Computed values

[MS2] rock-salt DyAs: lattice constant a = 5.756 Å; vs observed: a = 5.794 Å (NaCl type)
[r2SCAN] monoclinic TiCl₄ in P2₁/c: volume = 32 Å³/atom; vs observed: volume 29.62 Å³/atom (150 K, diffraction)
[r2SCAN] orthorhombic Cr₃B₄ in Immm: volume = 8 Å³/atom; vs observed: volume 8.20 Å³/atom (diffraction)
[PBE] NaCl-type ThS: lattice constant a = 5.718 Å; vs observed: a = 5.683 Å (NaCl type, single crystal, X-ray diffraction)